rhombohedral Ga<sub>3</sub>Al<sub>2</sub>P<sub>2</sub>N<sub>3</sub> (R3m)
functional: PBEsol
elastic constant C33: 276.8 GPa
elastic constant C44: 54.42 GPa
Poisson's ratio (Hill average): 0.291
Vickers hardness (empirical estimate): 9.092 GPa
longitudinal speed of sound in a polycrystal: 6.950 km/s
transverse speed of sound in a polycrystal: 3.771 km/s

rhombohedral MgLu<sub>2</sub>GeO<sub>6</sub> (R3), in the unit cell of MgIn<sub>2</sub>GeO<sub>6</sub>
functional: r²SCAN
remark: without LO-TO splitting
highest zone-center phonon: 697 cm⁻¹

MgCdHg2Se4 (P3m1)
functional: HSE06
computed band gap: 0.75 eV

orthorhombic Li<sub>3</sub>Co<sub>4</sub>Ni<sub>2</sub>Ge<sub>3</sub> (Imm2)
functional: HISS
computed band gap: 0.00 eV

rhombohedral RbSrCaO<sub>6</sub>I (R3), at a pressure of 2.5 GPa
functional: PBEsol
lowest optical phonon at the zone centre (negative if imaginary): 91.10 cm⁻¹
mean electronic relative permittivity: 3.318
long-wavelength refractive index (mean over directions): 1.821
birefringence (extraordinary less ordinary index): 0.024

rhombohedral Sn<sub>6</sub>Si<sub>3</sub>Ge (R3m), at a pressure of 4.5 GPa
functional: r²SCAN
remark: without LO-TO splitting
highest zone-center phonon: 391 cm⁻¹

C6N6O3 (P63/m), at 2 GPa
functional: MACE-MPA-0+D3(BJ) (machine-learned potential)
remark: doubtful: it relaxed to a cell whose proportions differ from the given one's by over 8%
volume: 12.2 Å³ per atom

Ti5Ir4Al (P4/mmm)
functional: LDA
density of states within about 0.2 eV of the Fermi level: 1.065 states/eV per atom

WRh2Cu (I4/mmm)
functional: r²SCAN+rVV10
formation energy: -0.16 eV per atom

rhombohedral BaCa<sub>8</sub>As<sub>6</sub> (R-3), in the unit cell of BaSr<sub>8</sub>As<sub>6</sub>
functional: PBEsol
remark: without LO-TO splitting
highest zone-center phonon: 198 cm⁻¹

orthorhombic TiSe<sub>2</sub> (Pnma)
functional: HSE06
remark: doubtful: it relaxed to a cell whose proportions differ from the given one's by over 8%
computed smallest direct gap: 0.423 eV
lab value: TiSe2 (P-3c1): band gap 0.09 eV (film, 3 layers, 10 K, ARPES)

tetragonal Cs<sub>2</sub>K<sub>2</sub>OAt<sub>2</sub> (I4/mmm), in the unit cell of Cs<sub>2</sub>Rb<sub>2</sub>OAt<sub>2</sub>
functional: PBEsol
remark: doubtful
static dielectric constant: 10.3

cubic Hf<sub>4</sub>GeSn<sub>3</sub> (P-43m)
functional: HSE06
lowest optical phonon at the zone centre (negative if imaginary): 12.30 cm⁻¹

half-Heusler TiRhBi
functional: vdW-DF
hole mass (harmonic mean over directions): 0.573 m_e
shear modulus (Hill average): 29.42 GPa
Young's modulus (Hill average): 80.91 GPa
elastic constant C11: 160.3 GPa
elastic constant C12: 82.09 GPa

orthorhombic NbPt<sub>2</sub> (Immm), biaxial ε<sub>∥</sub> = +1.6%, (001) plane
functional: PBEsol
lowest optical phonon at the zone centre (negative if imaginary): 99.08 cm⁻¹

tetragonal GaAsSe<sub>4</sub> (P-42c)
functional: HSE06+D3
remark: without LO-TO splitting
highest zone-center phonon: 331 cm⁻¹